Computed values

1. C5FeO5 (space group C2/c), +1.2% biaxial strain in the (100) plane: r2SCAN+D3(BJ) volume 15.3 Å³/atom; vs experiment: unstrained C5FeO5 (C2/c): volume 16.01 Å³/atom (diffraction)
2. C8H6S2 (space group P21/c): TASK (remark: doubtful) hole mass (harmonic mean over directions) 5.373 m_e
3. Fe2RuSr3O9 (space group P4/mmm): rMS-RPBEl density of states within about 0.4 eV of the Fermi level 0.288 states/eV per atom, spin polarisation near the Fermi level 0.46 %, largest spin moment on one atom 3.240 μB
4. beta-cristobalite silica (space group I-42d), +2.4% biaxial strain in the (100) plane: SCAN+rVV10 volume 15.5 Å³/atom; vs experiment: unstrained SiO2 (P3121): volume 12.58 Å³/atom (diffraction)
5. CrMoO3 (space group R-3c): PET-OMat-S (machine-learned potential) lowest optical phonon at the zone centre (negative if imaginary) -210.5 cm⁻¹
6. FeMn5 (space group Cm): PET-OMat-S (machine-learned potential) lowest optical phonon at the zone centre (negative if imaginary) 126.9 cm⁻¹
7. Pd3Zn (space group P63/mmc), on the lattice of MnPd3: r2SCAN meta-GGA mean distance to the nearest neighbour 2.742 Å, mean distance from the Zn site to its 12 nearest neighbours 2.759 Å
8. cabriite (SnCuPd2), at 4 GPa: optB86b-vdW (remark: doubtful: it includes the strain energy of another functional's geometry) enthalpy relative to the P4/mmm structure 28.76 meV/atom